{"formula": "Cd3(OH)2Cl4", "sg": "P3m1", "xc": "HSE06+D3", "calculated band gap [eV]": 2.85}
{"formula": "BaCo2Si2", "sg": "P21/c", "xc": "DFT (r2SCAN)", "calculated band gap [eV]": 0.00}
{"formula": "SrSi6N8", "sg": "Pmn21", "xc": "hybrid DFT (HSE06)", "calculated band gap [eV]": 3.15, "expt.": "SrSi6N8 (Imm2): band gap = 3.6 eV (powder, diffuse reflectance edge)"}
{"formula": "Ba4Ga2HfTeO12", "sg": "C2/m", "xc": "hybrid DFT (HSE06)", "calculated band gap [eV]": 2.85}
{"formula": "NaMgPd3Pt3AlSi3", "sg": "Cm", "xc": "DFT (r2SCAN)", "calculated band gap [eV]": 0.00}
{"formula": "ordered CdTe0.5Se0.25S0.25", "sg": "I-4", "xc": "hybrid DFT (HSE06)", "calculated band gap [eV]": 1.55}
{"formula": "CsTeO3F", "sg": "P21/c", "xc": "hybrid DFT (HSE06)", "calculated band gap [eV]": 4.51}
{"formula": "GdZn3N16H32SeCl7", "sg": "Pm", "xc": "hybrid DFT (HSE06)", "calculated band gap [eV]": 4.43}
{"formula": "In5O5(OH)Cl4", "sg": "Cmc2_1", "xc": "optB86b-vdW", "calculated band gap [eV]": 2.05}
{"formula": "CaAlO(BO3)", "sg": "Ccc2", "xc": "hybrid DFT (HSE06)", "calculated band gap [eV]": 6.59}
{"formula": "CuCd2GaS4", "sg": "P2", "xc": "DFT (r2SCAN)", "calculated band gap [eV]": 0.48}
{"formula": "copper aluminum oxide", "sg": "P4_12_12", "xc": "hybrid DFT (HSE06)", "calculated band gap [eV]": 2.98}
{"formula": "Ca23HgSb8(BO3)8", "sg": "P-6m2", "xc": "r²SCANh", "calculated band gap [eV]": 1.77}
{"formula": "MgInI3", "sg": "R-3", "xc": "HSE06+D3", "calculated band gap [eV]": 2.64}
{"formula": "orthorhombic Cu2MnGeSe4", "xc": "hybrid DFT (HSE06)", "calculated band gap [eV]": 1.32, "expt.": "band gap = 1.48 eV"}
{"formula": "BaSm2PdO5", "sg": "P4/mbm", "xc": "hybrid DFT (HSE06)", "remark": "4f levels left out", "calculated band gap [eV]": 4.03}
{"formula": "AgBi2CuCl8", "sg": "P2/c", "xc": "hybrid DFT (HSE06)", "calculated band gap [eV]": 2.59}
{"formula": "Ca4Nb2O9", "sg": "P-3c1", "case": "no spin", "xc": "DFT (r2SCAN)", "calculated band gap [eV]": 4.38}
{"formula": "Sr3SnI2", "sg": "Immm", "xc": "hybrid DFT (HSE06)", "calculated band gap [eV]": 0.36}
{"formula": "ordered Hg0.5Zn0.5Te", "sg": "I-42d", "xc": "hybrid DFT (HSE06)", "calculated band gap [eV]": 0.96}
{"formula": "PbHfS3", "sg": "Pnma", "xc": "hybrid DFT (HSE06)", "calculated band gap [eV]": 2.16}
{"formula": "ordered Al2CSe0.5S0.5", "sg": "I-4", "xc": "G0W0 with spin-orbit coupling", "calculated band gap [eV]": 2.69}
{"formula": "Ga8BiAs7", "sg": "F-43m", "xc": "hybrid DFT (HSE06)", "calculated band gap [eV]": 0.53}
{"formula": "LiTcO2F4", "sg": "P-42_1m", "xc": "r²SCAN+rVV10", "calculated band gap [eV]": 2.95}
{"formula": "LiMg2Hg2AlS6", "sg": "P1", "xc": "hybrid DFT (HSE06)", "calculated band gap [eV]": 2.69}
{"formula": "Mg3(SO4)2(SeO4)", "sg": "I4_1/amd", "xc": "DFT (r2SCAN)", "calculated band gap [eV]": 4.68}
{"formula": "Cs6Ta5Nb(O2)F34", "sg": "P1", "xc": "hybrid DFT (HSE06)", "calculated band gap [eV]": 5.19}
{"formula": "Li2UN2", "sg": "P-3m1", "xc": "hybrid DFT (HSE06)", "calculated band gap [eV]": 1.48}
{"formula": "SnB2O5", "sg": "P2_1/c", "xc": "hybrid DFT (HSE06)", "calculated band gap [eV]": 3.69}
{"formula": "Na3NiAg2Sn3", "sg": "P-62m", "xc": "DFT (r2SCAN)", "calculated band gap [eV]": 0.00}
{"formula": "CdBeS2", "sg": "I-42d", "xc": "DFT (r2SCAN)", "calculated band gap [eV]": 2.97}
{"formula": "ZnMo6S14Cl10", "sg": "R3m", "xc": "r²SCAN+D4", "calculated band gap [eV]": 2.22}